Simulation summary

[PBE0] calcite-type FeCO3: single-crystal elastic constant C33 = 141 GPa, single-crystal elastic constant C44 = 36.4 GPa, single-crystal elastic constant C66 = 50.3 GPa [experimental value: C33 125 GPa (by Brillouin spectroscopy), C44 41 GPa (by Brillouin spectroscopy), C66 59 GPa (give or take 3, by Brillouin spectroscopy)]
[r2SCAN meta-GGA] hcp Sc in P63/mmc, No. 194: E_iso = 91.7 GPa, Poisson coefficient ν in the isotropic approximation = 0.232, single-crystal elastic constant C12 = 43.2 GPa, single-crystal elastic constant C13 = 21.2 GPa, single-crystal elastic constant C33 = 123 GPa, single-crystal elastic constant C44 = 35.4 GPa [experimental value: Young's modulus 75.2 GPa (α, hcp, 300 K), Poisson's ratio 0.279 (polycrystal, 295 K), C12 39.7 GPa (single crystal), C13 29.4 GPa (α, close-packed hexagonal, single crystal, 300 K), C33 107 GPa (single crystal), C44 27.7 GPa (hcp, single crystal, 298 K)]
[BLYP, under hydrostatic pressure] chalcopyrite CuGaS2 in I-42d, No. 122: bulk modulus = 62 GPa [experimental value: bulk modulus 96 GPa (chalcopyrite)]
[G₀W₀@HSE06] rutile SnO2 in P42/mnm, No. 136, based on the r2SCAN crystal structure: theoretical Eg = 3.82 eV [experimental value: band gap 3.5 eV (rutile)]
[r2SCAN meta-GGA] FeB-type YNi in Pnma, No. 62: cell volume per atom = 20.1 A^3/atom [experimental value: volume 20.34 Å³/atom (diffraction)]
[HSE06 hybrid DFT] B4C in Cm, No. 8 (remark: of the electrons alone, at long wavelengths): index of refraction (n) = 2.55, birefringence Δn = 0.0347 [experimental value: B4C (R-3m): refractive index 3.19 (at 18500 nm)]
[G₀W₀@PBE] K3NaSn3Se8 in P4/nbm, on the r2SCAN+rVV10 structure: theoretical smallest direct band-gap energy Eg,dir = 2.70 eV
[PBE0] half-Heusler ZrCoSb in F-43m: single-crystal elastic constant C33 = 310 GPa, single-crystal elastic constant C44 = 78.2 GPa, single-crystal elastic constant C66 = 78.2 GPa
[HSE06 hybrid DFT] WTe2 in Pmn21 (remark: without LO-TO splitting): top zone-centre optical mode = 250 cm⁻¹
[revPBE] CsCl-type MgAg: modulus of elasticity in shear (isotropic) = 26.7 GPa, E_iso = 69.5 GPa, Poisson coefficient ν in the isotropic approximation = 0.302, single-crystal elastic constant C11 = 74.4 GPa, single-crystal elastic constant C12 = 50.6 GPa, single-crystal elastic constant C13 = 50.6 GPa [experimental value: C11 84 GPa (B2, single crystal, 298 K), C12 59.3 GPa (beta', single crystal, 77 K)]
[r2SCAN+D4] KNb3O8 in Cmcm, No. 63: length of lattice vector a = 3.792 Å, b-axis lattice constant = 21.257 Å, c-axis length = 8.927 Å [experimental value: a = 3.799, b = 21.16, c = 8.903 Å (diffraction, on the paper's own axes)]
[PBE0] KBaB5O9 in P21/c, No. 14: theoretical smallest direct band-gap energy Eg,dir = 7.48 eV